DFT results

When Nb substituting for Zr in ZrSeF2 [P4/mmm] (1 in 8) is calculated with GGA-PBE, the lattice constant a is 4.197 Å, the lattice constant c is 5.131 Å, the mean distance from the doped site to its 4 nearest neighbours is 2.097 Å and the change in volume per atom is -0.678 %. When Cu2 Sb2 Sr1 [P4/nmm] is calculated with GGA-PBE, the lattice constant a is 4.594 Å, the lattice constant c is 10.89 Å, the density is 6.622 g/cm³, the mean distance to the nearest neighbour is 2.804 Å and the shortest distance between two atoms is 2.583 Å. As measured, it has a = 4.516, c = 10.901 Å (CaBe2Ge2-type tetragonal, 300 K, powder XRD). When Al replacing Cd (site 2 of 3) in Cd3 Hg1 S3 Se1 [P3m1] (1-in-12 replacement) is calculated with GGA-PBE, the lattice constant a is 4.247 Å, the lattice constant c is 13.89 Å, the mean distance from the doped site to its 4 nearest neighbours is 2.334 Å and the change in volume per atom is -0.372 %. We ran GGA-PBE on VTiO4 [Cmmm] and found that its lattice constant a is 6.518 Å, its lattice constant b is 6.578 Å, its lattice constant c is 2.906 Å, its density is 4.340 g/cm³, its mean distance to the nearest neighbour is 1.937 Å and its shortest distance between two atoms is 1.928 Å.